Computed values

- Ga3AlO6 in P-1, (010) surface: r2SCAN ionization potential 7.20 eV
- TaVO₄ in I4₁md: r2SCAN elastic shear modulus 108 GPa, Young modulus 280 GPa
- ZrMoO₅ (100) surface in C2/c: r2SCAN specific surface energy 0.49 J m-2
- Nb4Fe4Si7 in I4/mmm: r2SCAN B0 192 GPa
- Tb₃CuSnS₇ in P6₃: r2SCAN heat of formation -1.68 eV atom⁻¹
- Ba₃Rh in Immm: r2SCAN elastic shear modulus 8 GPa, Young modulus 20 GPa
- ScMnGe in P-62m: r2SCAN calculated electronic band gap 0.00 eV
- ZrTi₂Ga₄ in I4/mmm: PBEsol+DMFT at 600 K with a fixed double counting, paramagnetic charge gap of the paramagnetic DMFT solution 0.0 eV, DFT+DMFT mass enhancement factor 1.20, Sommerfeld parameter γ per f.u. in dynamical mean-field theory (DMFT) 14.3 mJ/(mol K²), instantaneous local moment (DFT+DMFT) 1.655 μ_B, long-time local moment from DMFT 0.23 μ_B
- Fe₆AlGe in P4/mmm: r2SCAN maximum local magnetic moment 2.70 μ_B, saturation magnetization 1.80 T, magnitude of the spin polarisation P at the Fermi energy 34 %, energy advantage of parallel spin alignment over the best alternative arrangement 138 meV per magnetic atom
- Mn₃FeAl₄ in I4/mmm, double counting: fixed, bands: pbesol, kelvin: 600: PBEsol+DMFT at 600 K with a fixed double counting magnetic-ion contribution to the states at the poorer edge of the DMFT gap (0 if there is no gap or a wide band sets it) 0.00 %, DMFT lasting moment m averaged over the Mn sites 2.64 μ_B
- CsLiCd₃O₄ in Cm: r2SCAN heat of formation -1.36 eV atom⁻¹
- CaYMn₄Ge₄ in P4/mmm: r2SCAN B0 74 GPa
- CoV₂F₉ in P-3m1: r2SCAN elastic shear modulus 42 GPa, Young modulus 110 GPa
- FeCo (111) surface in Fd-3m: r2SCAN work function 4.05 eV
- beta-Li₂SO₄ in P2₁/c: diffusion Monte Carlo on cohesion (with LDA's fixed nodes) cohesive energy E_coh from diffusion quantum Monte Carlo 4.50 eV atom⁻¹
- Ti₃Co₂Ga₃ in P6₃/mcm, double counting: fixed, bands: pbesol, kelvin: 600: PBEsol+DMFT at 600 K with a fixed double counting, paramagnetic charge gap of the paramagnetic DMFT solution 0.0 eV, DFT+DMFT mass enhancement factor 1.43, Sommerfeld parameter γ per f.u. in dynamical mean-field theory (DMFT) 35.7 mJ/(mol K²), DMFT long-time local moment along one axis in the paramagnetic state, maximum over sites 0.41 μ_B, largest instantaneous local magnetic moment along one axis from DMFT 1.653 μ_B
- chalcopyrite AgInSe₂ in I-42d: the RPA on formation and cohesion (on r²SCAN's orbitals) E_coh (RPA) 2.99 eV atom⁻¹; vs expt.: cohesive energy = 3.122 eV per atom (heat of atomization)
- CaNbO₄ in P-1: HSE06 calculated Eg (direct) 4.77 eV
- rock-salt LuTe in Fm-3m: r2SCAN B0 72 GPa
- TlNbSe2 in P-6m2, (0001) surface: r2SCAN specific surface energy 0.23 J m-2
- CaFeSi₂O₆ (110) surface in C2/c: r2SCAN specific surface energy 0.85 J m-2
- Sr₅Nb₄O₁₅ in P-3c1: r2SCAN magnetization M 0.00 Bohr magnetons per atom
- YNi5Ga7 in Imm2, (010) surface, no spin: r2SCAN specific surface energy 1.38 J m-2
- quaternary Heusler MnFeCoGa: the RPA on formation and cohesion (on r²SCAN's orbitals) E_coh (RPA) 3.49 eV atom⁻¹
- BaVN2 in Cmce: r2SCAN atomic volume 16.5 A^3/atom
- AcPt₄Hg (211) surface in F-43m: r2SCAN specific surface energy 1.44 J m-2
- MgTe₆O₁₃ in R-3: r2SCAN density 5.76 g/cm3, formation energy with respect to competing phases 1 meV/atom, cohesive energy 3.89 eV atom⁻¹
- gray As: r²SCAN+rVV10 atomic volume 21.9 A^3/atom; vs expt.: volume = 21.30 Å³/atom (4 K, diffraction)
- MnFeB₂ in Amm2: r2SCAN maximum local magnetic moment 2.47 μ_B, saturation magnetization 1.55 T, magnitude of the spin polarisation P at the Fermi energy 19 %, energy advantage of parallel spin alignment over the best alternative arrangement 43 meV per magnetic atom; vs expt.: MnFeB2 (alloy, Pnma): saturation moment per atom = 0.6816 μB (magnetometry)
- KLi₂(OH)₃ (001) surface in P2₁/m: r²SCAN+rVV10 specific surface energy 0.31 J m-2
- Ca2HfO4 in Pbam: r2SCAN density 5.85 g/cm3, formation energy with respect to competing phases 3 meV/atom, cohesive energy 6.67 eV atom⁻¹
- NiPdSn₂ in P-3m1: r2SCAN magnetization M 0.00 Bohr magnetons per atom